r2SCAN run on SrPt3Au2 [P6/mmm, #191] finished: energy of formation = -0.56 eV/atom
r2SCAN+rVV10 run on WO2I2 (tungsten dioxydiiodide) [P4/mmm, #123] finished: mean Bader charge (W) = 2.63 e, mean Bader charge (O) = -1.09 e, mean Bader charge (I) = -0.22 e
r2SCAN+rVV10 run on Cs2SrSn2Se4 [C2/m, #12] finished: energy of formation = -1.27 eV/atom
r2SCAN run on CrFeCo2 [Imm2, #44] finished: volume = 11.6 Å³/atom
r2SCAN run on YbBi2O4I [P4/mmm, #123] finished: net moment = 0.00 μB/atom; vs observed: saturation moment per atom 0.225 μB (tetragonal P4/mmm, powder, in a saturating field, 0.4 K, isothermal magnetization up to 70 kOe)
r2SCAN run on D-type erbium(III) sulfide finished: mean Bader basin volume (Er) = 14.9 Å³, mean Bader basin volume (S) = 28.5 Å³
r2SCAN run on Y4CuIn [C2/c, #15] finished: states at the Fermi level per eV per atom of its element (Y 4d) = 0.86, states at the Fermi level per eV per atom of its element (Cu 3d) = 0.089, states at the Fermi level per eV per atom of its element (In 5s) = 0.026, states at the Fermi level per eV per atom of its element (In 5p) = 0.38
r2SCAN run on TiSnAs [P4/nmm, #129] finished: electrons per atom (filled shells, Ti 3d) = 2.9, band centre from the Fermi level (filled shells, Ti 3d) = -2.39 eV, electrons per atom (filled shells, Sn 5s) = 1.6, band centre from the Fermi level (filled shells, Sn 5s) = -6.85 eV, electrons per atom (filled shells, Sn 5p) = 2.4, electrons per atom (filled shells, As 4s) = 1.6
r2SCAN run on Fe3Rh4Zn [Pmmm, #47] finished: volume = 13.4 Å³/atom
r2SCAN run on Y2RhSi3 [P6/mmm] finished: mean Bader charge (Y) = 1.74 e, mean Bader charge (Rh) = -1.55 e, mean Bader charge (Si) = -0.64 e
r2SCAN shifted to the HSE06 gap run on PrScS3 [Pnma] (remark: 4f levels left out) finished: onset of direct absorption at 1 per μm = 3.02 eV, theoretical onset above band gap = 0.15 eV, onset of direct absorption at 10 per μm = 3.35 eV, direct absorption at 589 nm = 0.00 per μm, efficiency of an ideal solar cell 0.5 μm thick by direct absorption = 4.5 %
r2SCAN with spin–orbit coupling run on PdSO4 [C2/c] finished: r2SCAN gap with the coupling = 1.45 eV
r2SCAN+rVV10 run on CuC2N3 [Cmcm] finished: mean Bader charge (Cu) = 0.73 e, mean Bader charge (C) = 1.84 e, mean Bader charge (N) = -1.47 e
r2SCAN run on HfZrMoAu [P4mm, #99] finished: mean Bader charge (Hf) = 1.30 e, mean Bader charge (Zr) = 1.32 e, mean Bader charge (Mo) = -1.11 e, mean Bader charge (Au) = -1.51 e
r2SCAN run on Ag3O2(SeO4) [Cmc2_1, #36] finished: log moment slope with log volume = 0.51, hydrostatic bulk modulus = 56.2 GPa
r2SCAN run on CoPt14Zn [Amm2, #38] finished: states at Fermi level with spin-orbit coupling = 1.21 per eV per atom, cohesive energy with spin-orbit coupling = 4.97 eV/atom